DFT results

[r2SCAN] PtPd₃Ni₂Si₃ (space group Amm2, no. 38), ε_biax = +1.5% in the (001) plane: volume = 13 Å³ per atom
[PET-MAD-S 1.6 (machine-learned potential)] Y₃Ir (space group Cmcm, no. 63), under 4 GPa: volume = 25 Å³ per atom
[PBEsol] MnRu2As (space group P4/mmm), spins up-up-down: net magnetic moment = 0.3 μB per atom
[EAM (force field)] Co₅Ni₃Pt₂ (space group Amm2, no. 38): bulk modulus = 200 GPa
[WC] TiMnPt2 (space group P4/mmm): net magnetic moment = 0.7 μB per atom
[OFR2] Ag2O3 (space group Fdd2): computed smallest direct gap = 0.665 eV
[r2SCAN] chalcopyrite zinc tin diphosphide, ε_biax = +1% in the (001) plane: volume = 23 Å³ per atom
[rev-vdW-DF2] CH₃Cl (space group P2₁/c, no. 14) (remark: without LO-TO splitting): highest zone-center phonon frequency = 3119 cm⁻¹
[r2SCAN+D3(BJ)] V₂Nb₂S₅Se₃ (space group Pm, no. 6), treated as non-magnetic: density of states within about 0.4 eV of the Fermi level = 0.600 states/eV per atom
[PBEsol] MgZr₃Ir₂NiGa₂ (space group Amm2, no. 38): bulk modulus = 151 GPa
[HISS] BaCaZn₂ (space group R3m, no. 160): density of states within about 0.2 eV of the Fermi level = 0.725 states/eV per atom, mean Fermi velocity = 3.997 10⁵ m/s
[PBEsol] Zn₈Ge (space group I4/mmm, no. 139): volume = 15 Å³ per atom
[HSE06+D3] tetradecafluoropentacene (C₂₂F₁₄) (space group P2₁/c, no. 14), ε_biax = -1% in the (010) plane: computed band gap = 1.1 eV [expt.: C22F14 (P21/c): optical gap = 1.78 eV (film, spectroscopic ellipsometry)]
[HSE06+BSE] BaCaHf2O6 (space group Fm-3m): refractive index at 589 nm with excitons = 2.154
[HSE06] B7N4P3 (space group I-4m2), +3% uniaxial strain along [100]: computed smallest direct gap = 1.389 eV, energy relative to the unstrained cell = 11.72 meV/atom, uniaxial stress, positive in tension = 15.44 GPa
[PBEsol] Mn₂AgAl₃ (space group P4/mmm, no. 123), -4.5% [001] uniaxial strain, lateral dimensions fixed: computed band gap = 0.0 eV
[optB86b-vdW] Ti₂TaNbNi₂Al₁₀ (space group I4/mmm, no. 139) (remark: doubtful: it includes the strain energy of another functional's geometry): formation energy = -0.3 eV per atom
[HSE06] AgTmS₂ (space group R3̄m, no. 166) (remark: doubtful: the cells may be in different spin or electronic states, so their differences needn't come from the stated change): density of states within about 0.2 eV of the Fermi level = 1.092 states/eV per atom, spin polarisation near the Fermi level = -84.00 %, largest spin moment on one atom = 1.678 μB
[PBEsol+DMFT] SrRuFeO₆ (space group P3̄1m, no. 162) (remark: not the ground state): largest lasting moment of a d shell in the paramagnet = 2.906 μB, largest instantaneous moment of a d shell = 3.166 μB
[PBEsol] Co₁₅AgSn₄ (space group P4/mmm, no. 123): bulk modulus = 197 GPa
[PBEsol] MnNi₇ (space group Im3̄m, no. 229), in the unit cell of MnFe₇: mean distance to the nearest neighbour = 2.411 Å, mean distance from the Ni site to its 8 nearest neighbours = 2.411 Å
[PBEsol+D3] KMg₂F₅ (space group Immm, no. 71): computed smallest direct gap = 6.343 eV
[OFR2] AgNaIn₂S₄ (space group I4̄2m, no. 121): volume = 25 Å³ per atom
[PET-OMAD-S (machine-learned potential)] InAl3N2As2 (space group Cmm2) (remark: doubtful: it relaxed to a cell whose proportions differ from the given one's by over 8%): bulk modulus = 101 GPa
[r2SCAN-L] CoSn (space group Pm3̄m, no. 221): computed band gap = 0.0 eV [expt.: CoSn (P6/mmm): band gap = 0 eV (metallic, no gap)]
[PBEsol] K₅AgO₂Te (space group P4/mmm, no. 123): hole mass (harmonic mean over directions) = 1.797 m_e, shear modulus (Hill average) = 11.21 GPa, Young's modulus (Hill average) = 29.09 GPa, elastic constant C11 = 43.69 GPa, elastic constant C12 = 8.74 GPa
[r2SCAN] VNb₉ (space group P4/mmm, no. 123): volume = 18 Å³ per atom
[PBEsol] LaYTi2O6 (space group P4/mmm): formation energy = -3.2 eV per atom
[SevenNet-l3i5 (machine-learned potential)] CuGeO3 (space group R3c): elastic constant C44 = 18.22 GPa, Poisson's ratio (Hill average) = 0.406, longitudinal speed of sound in a polycrystal = 6.274 km/s, transverse speed of sound in a polycrystal = 2.498 km/s, elastic Debye temperature = 392.8 K
[HSE06+D3] C₁₆H₄Cl₄N₄ (space group P1̄, no. 2), under 0.5 GPa: lattice constant a = 5.773 Å, lattice constant b = 6.117 Å, lattice constant c = 10.44 Å, density = 1.855 g/cm³, mean distance to the nearest neighbour = 1.314 Å, shortest distance from Cl to its first shell of neighbours = 1.703 Å
[r2SCAN+D3(BJ)] C2H6Hg (space group P21/c) (remark: doubtful): hole mass (harmonic mean over directions) = 1.940 m_e
[GFN1-xTB (tight binding)] W₂TiS₅Te (space group Cm, no. 8), (001) in-plane biaxial strain of +1%, no out-of-plane cell relaxation (remark: doubtful: it relaxed to a cell whose proportions differ from the given one's by over 8%): energy relative to the unstrained cell = 1.793 meV/atom, mean in-plane stress, positive in tension = 1.592 GPa